[G0W0 from r2SCAN] BaAu2SnSe4 [C2221], start: r²SCAN: lowest direct QP gap from one-shot GW starting from r2SCAN = 1.87 eV, energy difference between the lowest direct and fundamental quasiparticle gaps (G₀W₀, r²SCAN starting point) = 0.08 eV
[G0W0 from r2SCAN] orthorhombic MgCdS₂ [Pna2₁], start: r²SCAN: lowest direct QP gap from one-shot GW starting from r2SCAN = 3.91 eV, energy difference between the lowest direct and fundamental quasiparticle gaps (G₀W₀, r²SCAN starting point) = 0.00 eV
[G0W0 from r2SCAN] Lu3NbO7 [C2221], start: r²SCAN: lowest direct QP gap from one-shot GW starting from r2SCAN = 4.99 eV, energy difference between the lowest direct and fundamental quasiparticle gaps (G₀W₀, r²SCAN starting point) = 0.24 eV [measured: Lu3NbO7 (alloy, Fm-3m): band gap 3.8 eV (absorption edge in optical transmission)]
[G0W0 from r2SCAN] Tl2TiO5 [Pnma], start: r²SCAN: lowest direct QP gap from one-shot GW starting from r2SCAN = 1.78 eV, energy difference between the lowest direct and fundamental quasiparticle gaps (G₀W₀, r²SCAN starting point) = 0.00 eV
[G0W0 from r2SCAN] TiSi2P4 [R3m], start: r²SCAN: lowest direct QP gap from one-shot GW starting from r2SCAN = 1.10 eV, energy difference between the lowest direct and fundamental quasiparticle gaps (G₀W₀, r²SCAN starting point) = 0.50 eV
[G0W0 from r2SCAN] KNbTe2 [P63/mmc], start: r²SCAN: lowest direct QP gap from one-shot GW starting from r2SCAN = 0.89 eV, energy difference between the lowest direct and fundamental quasiparticle gaps (G₀W₀, r²SCAN starting point) = 0.03 eV
[G0W0 from r2SCAN] tetragonal CdBeSiS₄ [I4̄]: lowest direct QP gap from one-shot GW starting from r2SCAN = 4.56 eV, energy difference between the lowest direct and fundamental quasiparticle gaps (G₀W₀, r²SCAN starting point) = 0.16 eV
[G0W0 from r2SCAN] orthorhombic TaO₂F [Imma]: lowest direct QP gap from one-shot GW starting from r2SCAN = 5.04 eV, energy difference between the lowest direct and fundamental quasiparticle gaps (G₀W₀, r²SCAN starting point) = 0.00 eV [measured: TaO2F (perovskite-type with empty A site, Pm-3m): band gap 4.1 eV (powder, diffuse reflectance)]
[G0W0 from r2SCAN] tetragonal Li₂CdSe₂ [P4₂/nmc], start: r²SCAN: lowest direct QP gap from one-shot GW starting from r2SCAN = 3.08 eV, energy difference between the lowest direct and fundamental quasiparticle gaps (G₀W₀, r²SCAN starting point) = 0.00 eV
[G0W0 from r2SCAN] inverse spinel MgIn₂O₄ [Imma], start: r²SCAN: lowest direct QP gap from one-shot GW starting from r2SCAN = 3.52 eV, energy difference between the lowest direct and fundamental quasiparticle gaps (G₀W₀, r²SCAN starting point) = 0.00 eV
[G0W0 from r2SCAN] K3PtHS2O6Cl2 [Cmc21]: lowest direct QP gap from one-shot GW starting from r2SCAN = 6.09 eV, energy difference between the lowest direct and fundamental quasiparticle gaps (G₀W₀, r²SCAN starting point) = 0.07 eV
[G0W0 from r2SCAN] orthorhombic Y₃NbO₇ [C222₁], start: r²SCAN: lowest direct QP gap from one-shot GW starting from r2SCAN = 5.24 eV, energy difference between the lowest direct and fundamental quasiparticle gaps (G₀W₀, r²SCAN starting point) = 0.24 eV